First-principles data

Calculations on MgVN2 (P63/mmc) (on the lattice of MgMoN2) with PBEsol+DMFT yield a largest lasting moment of a d shell in the paramagnet of 0.483 μB, a largest instantaneous moment of a d shell of 1.696 μB and a mass enhancement of the quasiparticles of 1.656.

With PBEsol, we obtain for Be5Fe (F-43m) (+3% uniaxial strain along [001], other dimensions held) an energy relative to the unstrained cell of 6.221 meV/atom and a uniaxial stress, positive in tension of 8.102 GPa.

With r2SCAN-L, we obtain for KTlZn2P2 (P-3m1) a volume of 23.9 Å³/atom.

Calculations on Fe3SnTe2 (P63/mmc) with r2SCAN+rVV10 yield a density of states within about 0.4 eV of the Fermi level of 0.600 states/eV per atom, a spin polarisation near the Fermi level of -35.33 %, a shear modulus (Hill average) of 17.58 GPa, a Young's modulus (Hill average) of 46.38 GPa, an elastic constant C11 of 112.4 GPa and an elastic constant C12 of 78.40 GPa.

With HSE06, we obtain for trigonal MnCr2O8 (#147) (120° spin-spiral state) a net moment of 0.00 μB/atom.

With HSE06, we obtain for ZrAl5C4 (P3m1) a volume of 12.6 Å³/atom.

Calculations on MoAg2Co (Cmcm) with MACE-MPA-0 (machine-learned potential) (remark: without LO-TO splitting) yield a top optical phonon of 222 cm-1.

With r2SCAN+rVV10, we obtain for GaN (P42/mnm) a mean electron mass of 0.19 m_e. In experiments on GaN (P63mc), the electron mass is 0.22 m_e (300 K, experimental literature value).

With AM05, we obtain for Cu2GeSe3 (Cc) (remark: doubtful: it includes the strain energy of another functional's geometry) an energy of formation of -0.13 eV/atom. Experimentally, Cu2GeSe3 (Cc) has a formation enthalpy of -170 kJ/mol, or -0.3 eV per atom (at 298 K, by electromotive force measurements).

With OFR2, we obtain for trigonal La3TiAl2O9 (#164) (remark: doubtful: it includes the strain energy of another functional's geometry) an energy of formation of -3.38 eV/atom.

With SevenNet-0 (machine-learned potential), we obtain for BaPdAuGa (R3m) a shear modulus (Hill average) of 17.89 GPa, a Young's modulus (Hill average) of 48.56 GPa, an elastic constant C11 of 89.96 GPa, an elastic constant C12 of 54.56 GPa, an elastic constant C13 of 38.11 GPa and an elastic constant C33 of 75.80 GPa.

With GLLB-SC, we obtain for triclinic C6H14F2N2O10Sn2 (#2) (pressurized to 2 GPa) (remark: doubtful) a hole mass (harmonic mean over directions) of 2.381 m_e.

Calculations on tetragonal MoFe2Pt3 (#123) (biaxial ε_∥ = -2.4%, (001) plane) with OFR2 yield a net moment of 1.08 μB/atom.

Calculations on In3GaS4 (Cm) (+1% biaxial strain in the (100) plane) with r2SCAN+D3(BJ) yield a volume of 25.5 Å³/atom.

With rev-vdW-DF2, we obtain for Zr2TiSn2Se10 (P3m1) a volume of 25.1 Å³/atom.

Calculations on hexagonal PuZn2 (#191) with rev-vdW-DF2 yield a net moment of 1.78 μB/atom.

Calculations on tetragonal SnC9Si2 (#115) with PBEsol yield a density of states within about 0.4 eV of the Fermi level of 0.102 states/eV per atom.

With HSE06, we obtain for monoclinic La8As2Sb2SeS3 (#12) a volume of 29.0 Å³/atom.

Calculations on triclinic BaSrCaPbSe4 (#2) (P2/m ordering) with HSE06 yield a computed band gap of 2.80 eV.

With TM, we obtain for orthorhombic PtNO2F6 (#65) a net moment of 0.10 μB/atom.

With sX-LDA, we obtain for trigonal Ge2STe3 (#164) (lattice fixed to that of Hf2STe3) a computed band gap of 0.00 eV.

Calculations on cubic Sc3PbO (#221) with r²SCAN yield a volume of 17.8 Å³/atom.

With r²SCAN, we obtain for tetragonal In4GeS3 (#139) (pressurized to 1 GPa) a volume of 21.8 Å³/atom.

Calculations on triclinic CH7Ga3O (#2) (biaxial ε_∥ = -3.6%, (010) plane) with HSE06+D3(BJ) yield a computed band gap of 3.63 eV.

Calculations on triclinic IAtCl2 (#2) with rVV10 yield a lowest optical phonon at the zone centre (negative if imaginary) of 34.27 cm⁻¹.

Calculations on orthorhombic Mn2C (#58) ([010] axis strained uniaxially by +1.6%) with MACE-MPA-0 (machine-learned potential) yield an energy relative to the unstrained cell of 1.451 meV/atom and a uniaxial stress, positive in tension of 3.127 GPa.

Calculations on rhombohedral In2PbZnCl6 (#148) with PBEsol yield a computed smallest direct gap of 2.486 eV.

Calculations on monoclinic Mg2Cd2S3Se (#5) with PET-OMat-S (machine-learned potential) yield a bulk modulus of 51 GPa.

With SCAN+rVV10, we obtain for RaMgBiH (P3m1) a mean electron mass of 0.22 m_e.

With r²SCAN, we obtain for MnInAsSe (R3m) (remark: not the ground state) an energy of formation of -0.61 eV/atom.

Calculations on hexagonal Hf3Ti3CoSb2 (#189) with r²SCAN yield an elastic constant C33 of 201.3 GPa, an elastic constant C44 of 79.59 GPa, a Poisson's ratio (Hill average) of 0.267, a longitudinal speed of sound in a polycrystal of 4.870 km/s, a transverse speed of sound in a polycrystal of 2.744 km/s and an elastic Debye temperature of 340.7 K.

Calculations on monoclinic In3GaV4O16 (#5) with HSE06 yield a computed smallest direct gap of 3.122 eV.